formula & symmetry & system & functional & result & experimental value \\
\hline
delta-AuSn & - & - & MS0 & calculated energy band gap 0.00 eV & band gap = 0 eV (B8_1, a metal, no gap) \\
Zr2WGe2 & P4/mbm & - & DFT (PBEsol) & atomic volume 17.4 Å³/atom & - \\
tetragonal ordered Ba2Zn0.5Cd0.5 & P4/nmm & (2,2) superlattice & DFT (PBEsol) & atomic volume 41.7 Å³/atom & - \\
monoclinic Ba2MoWO8 & P2/c & (2,2) superlattice & SevenNet-l3i5 (machine-learned potential) & polycrystalline shear modulus in the Voigt-Reuss-Hill approximation 22.58 GPa; aggregate Young's modulus Y (VRH) 59.43 GPa; Hill-averaged Poisson ratio 0.316; v_L (polycrystal) 3.959 km s⁻¹; transverse wave speed c_T in a polycrystalline solid 2.053 km s⁻¹; Debye temperature derived from elastic moduli 262.9 K & - \\
orthorhombic Co2ZrSiGe & Cmme & (2,2) superlattice & BEEF-vdW & calculated energy band gap 0.00 eV & - \\
orthorhombic AuCuCoSn & Pmmm & - & hybrid DFT (HSE06) & density of electronic states g(E) within roughly 0.4 eV on either side of the Fermi level 0.367 states/eV per atom & - \\
tetragonal SrCaNb2O6 & P4/mmm & (1,1) superlattice & DFT (r2SCAN) & atomic volume 13.0 Å³/atom & - \\
tetragonal Zr2FeZn & P4/mmm & - & MS1 & 589 nm reflectivity 48.55 %; refractive index at 589 nm 3.443; extinction coefficient at 589 nm 2.651; refractive index at 193 nm 1.166; extinction coefficient at 193 nm 2.231 & - \\
YNi2Si2 & P4/nmm & - & MACE-MPA-0 (machine-learned potential) & atomic volume 15.0 Å³/atom & YNi2Si2 (I4/mmm): volume = 14.97 Å³/atom (diffraction) \\
tetragonal HfV3 & P4/nmm & - & MN15-L & calculated energy band gap 0.00 eV & - \\
monoclinic ZnHgAs2P2 & C2 & (1,1) superlattice & DFT (r2SCAN) & mean Zn–neighbor distance (4 nearest neighbors) 2.498 Å; mean Hg–neighbor distance (4 nearest neighbors) 2.707 Å & - \\
antiperovskite Sr3SnO & Pm-3m & - & DFT (PBEsol) & formation energy per atom -1.58 eV/atom & - \\